Formula; Symmetry; Case; lab value; Theory; Result
GeCrTe3; -; Sb_Ge center in a sheet, 1/6 substitution; -; DFT (PBEsol); "lattice parameter a 6.816 Å; thickness d from the bottommost to the topmost atom 3.780 Å; average nearest-neighbor distance at the 4-coordinate dopant site 2.813 Å; relative change in area per atom 0.868 %"
tetragonal WCaBa2O6; No. 87; -; a = 5.937, c = 8.402 Å (diffraction); r2SCAN meta-GGA; "lattice parameter a 5.928 Å; c-axis lattice parameter 8.440 Å"
lautite (CuAsS); -; -; "a = 11.347, b = 3.753, c = 5.453 Å (298 K, diffraction, on the paper's own axes); CuAsS (lautite, Pna21): density = 4.878 g/cm³ (from X-ray cell)"; r2SCAN meta-GGA; "lattice parameter a 11.34 Å; lattice parameter b 3.771 Å; c-axis lattice parameter 5.407 Å; volumetric mass density 4.898 g/cc; nearest-neighbor distance averaged over all atoms 2.271 Å; minimum nearest-neighbour distance 2.269 Å"
rhombohedral AlGaO3; No. 155; F_O center (site 2 of 2), 8.33% F substitution; -; r2SCAN meta-GGA; "lattice parameter a 4.968 Å; c-axis lattice parameter 13.36 Å; average nearest-neighbor distance at the 4-coordinate dopant site 2.116 Å; change in average atomic volume 4.328 %"
zinc-blende Si0.5Ge0.5; -; Ga_Si center, 3.7% Ga substitution; -; DFT (PBEsol); "lattice parameter a 5.562 Å; average nearest-neighbor distance at the 4-coordinate dopant site 2.425 Å; change in average atomic volume 0.244 %"
cubic ordered Al0.25In0.75P; No. 215; -; -; DFT (PBE); lattice parameter a 5.832 Å
cubic Co4MoV3Si4; No. 215; -; -; DFT (PBE); lattice parameter a 5.450 Å
orthorhombic CoB; No. 62; -; a = 5.243, b = 3.037, c = 3.948 Å (diffraction, on the paper's own axes), density = 7.29 g/cm³; DFT (PBE); "lattice parameter a 5.159 Å; lattice parameter b 3.061 Å; c-axis lattice parameter 3.917 Å; volumetric mass density 7.487 g/cc; nearest-neighbor distance averaged over all atoms 1.961 Å; minimum nearest-neighbour distance 1.842 Å"
tetragonal Na2KAsO4; No. 121; Si_As center, 1/4 substitution; -; r2SCAN meta-GGA; "lattice parameter a 5.706 Å; c-axis lattice parameter 7.269 Å; average nearest-neighbor distance at the 4-coordinate dopant site 1.634 Å; change in average atomic volume -0.489 %"
fluorite-type CuAl2; -; -; CuAl2 (C16, I4/mcm): density = 4.357 g/cm³; r2SCAN meta-GGA; "lattice parameter a 5.733 Å; volumetric mass density 4.143 g/cc; nearest-neighbor distance averaged over all atoms 2.482 Å; minimum nearest-neighbour distance 2.482 Å"
Ga2NP; P3m1; under -2% of biaxial strain in the (0001) plane; -; DFT (PBE); "lattice parameter a 3.484 Å; c-axis lattice parameter 5.955 Å"
ordered PtS0.25Se1.75; -; atomically thin sheet; -; DFT (PBE); "lattice parameter a 6.452 Å; lattice parameter b 7.450 Å; thickness d from the bottommost to the topmost atom 2.655 Å"